{"formula": "Y2AgS", "sg": "Cmcm", "xc": "DFT-r2SCAN", "D_calc [g cm⁻³]": 5.72, "energy above the convex hull of competing phases [meV atom⁻¹]": 4, "crystal binding energy relative to isolated atoms [eV per atom]": 4.81, "DOS at the Fermi level [per eV per atom]": 0.49}
{"formula": "Pt2Bi3Sb", "sg": "P2_1", "xc": "r²SCAN+rVV10", "cell volume per atom [Å³ per atom]": 24.7}
{"formula": "Sr4GeP4", "sg": "P-43n", "xc": "r²SCAN+rVV10", "highest principal lattice thermal conductivity (LTC) at 300 K from an r2SCAN phonon BTE calculation [W m-1 K-1]": 3.41}
{"formula": "Fe8N", "sg": "I4/mmm", "xc": "DFT-r2SCAN", "largest atom-resolved magnetic moment [μB]": 3.02, "saturation magnetisation μ_0M_s [T]": 2.43, "spin polarization ratio at the Fermi energy (absolute value) [%]": 39, "measured": "ordered moment = 2.8 μB (α'', powder, for Fe, 298 K, average over Fe sites, approximate, neutron diffraction), saturation magnetisation = 2.3 T (α'', bulk material)"}
{"formula": "ordered Zr0.8Ti0.2N(310) surface", "sg": "I4/m", "xc": "DFT-r2SCAN", "specific surface energy [J/m²]": 1.53}
{"formula": "MgIn2O4", "sg": "Imma", "xc": "DFT-r2SCAN", "magnetic moment [μB per atom]": 0.00}
{"formula": "CsTlHg2Se4", "sg": "I222", "xc": "an optimally tuned hybrid (PBE-based)", "tuned short-range exact-exchange mixing parameter [%]": 29.6, "second central moment of the Wannier function used in the tuning procedure [Å²]": 2.82}
{"formula": "CdIn2Se2S2", "sg": "P-42m", "xc": "r²SCAN+rVV10", "D_calc [g cm⁻³]": 4.99, "energy above the convex hull of competing phases [meV atom⁻¹]": 37, "crystal binding energy relative to isolated atoms [eV per atom]": 3.31}
{"formula": "NaSrZrSbO6", "sg": "F-43m", "xc": "DFT-r2SCAN", "D_calc [g cm⁻³]": 5.30, "energy above the convex hull of competing phases [meV atom⁻¹]": 10, "crystal binding energy relative to isolated atoms [eV per atom]": 5.48}
{"formula": "V4C3", "sg": "Cmmm", "xc": "phonons alone in r²SCAN, at 300 K", "electron λ_mfp (300 K, r2SCAN) [nm]": 4.0}
{"formula": "YMn2PN", "sg": "Cmcm", "xc": "DFT-r2SCAN", "enthalpy of formation [eV per atom]": -1.12}
{"formula": "La2NBr2F(010) surface", "sg": "Ibam", "xc": "r²SCAN+rVV10", "specific surface energy [J/m²]": 0.27}
{"formula": "Cu2MgSnTe4", "sg": "I-42m", "xc": "Boltzmann equation in r²SCAN+rVV10", "off-diagonal share of the lattice thermal conductivity at 300 K from r2SCAN Boltzmann transport [%]": 1.22, "κ_L,max/κ_L,min at 300 K (r2SCAN, BTE)": 1.26, "smallest principal value of the lattice thermal conductivity tensor at 300 K from the Boltzmann transport equation with r²SCAN [W m-1 K-1]": 5.09, "mean relative phonon linewidth at 300 K (BTE, r2SCAN) [%]": 1.54, "mean phonon thermal conductivity κ_ph at 300 K calculated using r2SCAN with van der Waals corrections [W m-1 K-1]": 6}
{"formula": "NaBeAs", "sg": "P63/mmc", "xc": "DFT-r2SCAN", "cell volume per atom [Å³ per atom]": 18.7, "measured": "volume = 18.85 Å³/atom (diffraction)"}
{"formula": "MnCo3Ge2", "sg": "P-3m1", "xc": "DFT-PBEsol", "average phonon-limited current spin polarization [%]": 94, "maximum spin polarization of the phonon-limited current over all directions [%]": 95, "magnitude of the mean phonon-limited current spin polarization [%]": 94, "phonon-limited electrical resistivity at 300 K in the lowest-resistivity direction [micro-ohm cm]": 17.93}
{"formula": "La2PSe", "sg": "R-3m", "case": "(10-14) surface", "xc": "DFT-r2SCAN", "work function Φ [eV]": 2.55}
{"formula": "CsSbS2", "sg": "P2_1/c", "xc": "r²SCAN+rVV10", "static relative permittivity": 16.6}
{"formula": "Mn2Co5SiB2(211) surface", "sg": "P4/mbm", "xc": "DFT-r2SCAN", "specific surface energy [J/m²]": 2.72}
{"formula": "CH2ClF", "sg": "P2_1", "xc": "rev-vdW-DF2", "magnetic moment [μB per atom]": 0.00}
{"formula": "Zr4MoN4", "sg": "I4/m", "xc": "DFT-r2SCAN", "cell volume per atom [Å³ per atom]": 12.7}
{"formula": "CuPt-ordered Ga0.5Al0.5As", "sg": "R3m", "xc": "G0W0 from r²SCAN (with r²SCAN's spin-orbit coupling added)", "calculated G0W0+SOC direct band gap [eV]": 1.82, "calculated offset of the smallest direct gap above the band gap in G0W0 with SOC [eV]": 0.00}
{"formula": "CuGa3As2Te2", "sg": "P-4m2", "xc": "DFT-HSE06", "lattice contribution to the thermal conductivity at 300 K, maximum over all directions (Boltzmann transport, HSE06) [W m-1 K-1]": 13.80}
{"formula": "Cu2MgGeTe4", "sg": "I-4", "xc": "r²SCAN+rVV10", "cell volume per atom [Å³ per atom]": 28.0}
{"formula": "Sm3Au3Bi4", "sg": "I-43d", "xc": "DFT-HSE06", "lattice contribution to the thermal conductivity at 300 K, maximum over all directions (Boltzmann transport, HSE06) [W m-1 K-1]": 1.29}